In2SeS [R3m], sheet, 4 layers by r2SCAN+D4 => average electron effective mass 0.19 m_e
rock-salt SnTe [Fm-3m, no. 225], neutral tellurium vacancy defect (v<sub>Te</sub>), supercell of 32 atoms, under tellurium-rich conditions by DFT (PBEsol) => E<sub>f</sub> 2.0 eV
Ga3Al3P5As [P3m1], neutral P vacancy (site 3 of 5), 36-atom cell, from the pure elements by WC (remark: doubtful: it includes the strain energy of another functional's geometry) => E<sub>f</sub> 3.9 eV
MnFeCo [P3m1], (11-20) surface, 3.6 Å film by SevenNet-0 (machine-learned potential) => surface energy per unit area 2.4 J/m2
Tl<sub>2</sub>O, free-standing 2D crystal by r2SCANh+D4 => electron affinity 3.6 eV
rhombohedral ordered In<sub>0.5</sub>Al<sub>0.5</sub>Sb [R3m, no. 160], cadmium incorporated on the indium sublattice (Cd<sub>In</sub>), 1 in every 7 substituted by DFT (r2SCAN) (remark: doubtful: it includes the strain energy of another functional's geometry) => ΔE<sub>sub</sub> 0.6 eV
alpha-GeSe [Pnma, no. 62], free-standing 2D crystal, 4 ML by HSE06@PBE => calculated E<sub>g</sub> 1.3 eV [experiment: GeSe (Pnma): band gap 1.26 eV (nanostructure, 4 layers, diffuse reflectance)]
Bi3SbSe6, sheet by PBE+D3(BJ) (remark: doubtful) => ionization energy 5.7 eV